Computed values

PBEsol predicts that trigonal CaMn<sub>2</sub>Sb<sub>2</sub> in P-3m1, trigonal (remark: not the ground state) has an orbital magnetic moment μ<sub>L</sub> of the most magnetic species of 0.039 Bohr magnetons.
AM05 predicts that Bi2PS in R-3m (on the lattice of Bi2AsS) has a mean carrier speed at the Fermi energy of 7.762 10⁵ m/s.
HSE06+D3 gives trigonal Hf<sub>2</sub>Sn<sub>3</sub>S<sub>6</sub>Se<sub>4</sub> in P3m1, trigonal (at a pressure of 3 GPa) a calculated minimum direct band gap of 1.870 eV and a direction-averaged hole mass m<sub>h</sub> (harmonic mean) of 0.335 mₑ.
PET-OMat-S (machine-learned potential) predicts that orthorhombic Co<sub>4</sub>Ni in Immm, orthorhombic (+1.6% equibiaxial strain in (100), other strain components zero) has a strain energy of 7.510 meV per atom and an average in-plane stress (tensile positive) of 6.780 GPa.
HSE06 predicts that CuAlW2O8 in P-3m1 has a calculated minimum direct band gap of 3.872 eV and a 50th-percentile optical transition energy of 9.975 eV.
r²SCAN predicts that rhombohedral LaSc<sub>3</sub>O<sub>6</sub> in R-3, rhombohedral has a direction-averaged hole mass m<sub>h</sub> (harmonic mean) of 2.148 mₑ and a 50th-percentile optical transition energy of 8.284 eV.
HSE06 gives tetragonal ordered Sc<sub>0.6</sub>Ga<sub>0.4</sub>N in I-4m2, tetragonal (-3.6% biaxial strain parallel to (001)) a calculated minimum direct band gap of 2.864 eV.
HSE06 gives scheelite-type BaWO4 in I41/a a volume of 17.0 Å³/atom.
mBEEF gives MnC18N5H16O4 in P-1 (+1.5% uniaxial strain along [001]) a magnetic moment of 0.09 Bohr magnetons per atom.
rVV10 predicts that monoclinic SiSe (silicon monoselenide) in C2/m, monoclinic has a calculated VBM–CBM gap of 0.00 eV.
In experiments on VRh (P4/mmm) at ambient pressure, the volume is 13.58 Å³/atom (diffraction). r²SCAN predicts that tetragonal VRh in P4/mmm, tetragonal (at a pressure of 12 GPa) has a volume of 12.8 Å³/atom.
As measured, unstrained Ca2B2SiO7 (P-421m) has a volume of 10.19 Å³/atom (diffraction). PET-OMAD-S (machine-learned potential) gives okayamalite (Ca<sub>2</sub>B<sub>2</sub>SiO<sub>7</sub>) (+1% uniaxial deformation along [100]) a volume of 10.1 Å³/atom.
rev-vdW-DF2 gives monoclinic P<sub>4</sub>Se<sub>2</sub>S<sub>3</sub> in C2/c, monoclinic (remark: doubtful) an extinction coefficient at 589 nm of 1.332.
PBEsol+SOC predicts that tetragonal Mn<sub>4</sub>FePtNi<sub>4</sub> in P4mm, tetragonal (+1.6% biaxial strain parallel to (001)) has a magnetic moment of 1.92 Bohr magnetons per atom.
HSE12s predicts that Ca8Co in Fm-3m (+0.75% uniaxial strain along [110]) (remark: doubtful) has a density of states N(E) averaged over approximately E<sub>F</sub> ± 0.2 eV of 0.614 states/eV per atom.
PBEsol predicts that monoclinic Zn<sub>4</sub>S<sub>2</sub>SeTe in Pm, monoclinic (-1.6% biaxial strain parallel to (001)) has a volume of 21.6 Å³/atom.
PET-OMat-S+D3(BJ) (machine-learned potential) gives Ag3CuIn4Te8 in P-4 an E<sub>form</sub> of -0.19 eV per atom.
MACE-MPA-0 (machine-learned potential) gives trigonal Zr<sub>3</sub>NbAl<sub>2</sub>C<sub>2</sub> in P3m1, trigonal (remark: without LO-TO splitting) a highest optical phonon frequency at Γ of 495 cm-1.
HSEsol predicts that orthorhombic Sr<sub>2</sub>CaNAs in Imma, orthorhombic has a direction-averaged hole mass m<sub>h</sub> (harmonic mean) of 0.274 mₑ.
MACE-MPA-0 (machine-learned potential) gives HfTi2Se6 in C2/m a volume of 24.3 Å³/atom.
r²SCAN predicts that delafossite PdCoO<sub>2</sub> (+2% uniaxial deformation along [0001]) has a volume of 10.3 Å³/atom.
HSE06 gives trigonal PbMgSnS<sub>3</sub> in P3m1, trigonal a calculated minimum direct band gap of 0.879 eV.
HSE06 predicts that rhombohedral Cu<sub>3</sub>VS<sub>3</sub>Te in R3m, rhombohedral has an E<sub>form</sub> of -0.63 eV per atom.
r²SCAN predicts that In3CuO in P4/mbm has an E<sub>form</sub> of -0.16 eV per atom.
r²SCAN gives cubic SrGa<sub>6</sub> in Pm-3m, cubic a volume of 29.2 Å³/atom.
HLE17 gives orthorhombic SrO<sub>2</sub> (strontium dioxide) in Pnma, orthorhombic (+1.5% biaxial strain parallel to (010)) a direction-averaged hole mass m<sub>h</sub> (harmonic mean) of 2.027 mₑ.
r²SCAN gives Zr6WSb2 in P-62m an E<sub>form</sub> of -0.46 eV per atom.
PBEsol predicts that cubic Pt<sub>7</sub>Pd in Fm-3m, cubic (+0.75% biaxial strain parallel to (001)) has a density of states N(E) averaged over approximately E<sub>F</sub> ± 0.2 eV of 1.844 states/eV per atom, a strain energy of 1.380 meV per atom and an average in-plane stress (tensile positive) of 1.872 GPa.
PET-OMat-S (machine-learned potential) gives rhombohedral CaAu<sub>4</sub>In<sub>2</sub>Sn in R-3m, rhombohedral a C44 of 6.56 GPa, a Voigt-Reuss-Hill Poisson ratio ν<sub>VRH</sub> of 0.439, a longitudinal acoustic velocity (polycrystalline average) of 2.512 km s⁻¹, a shear sound speed (polycrystalline) of 0.827 km s⁻¹ and an elastic-constant Debye temperature T<sub>D</sub> of 99.74 K.
r2SCAN+rVV10 predicts that Co2Ni2PtAl5 in P2/m (remark: doubtful: it includes the strain energy of another functional's geometry) has an E<sub>form</sub> of -0.68 eV per atom.
vdW-DF-cx gives rhombohedral CdCN<sub>2</sub> (cadmium carbodiimide) in R-3m, rhombohedral a calculated VBM–CBM gap of 2.22 eV.
PET-OMAD-S (machine-learned potential) gives tetragonal TaV<sub>5</sub>Rh<sub>2</sub> in P-4m2, tetragonal (+2% biaxial strain parallel to (001)) a strain energy of 13.85 meV per atom and an average in-plane stress (tensile positive) of 7.795 GPa.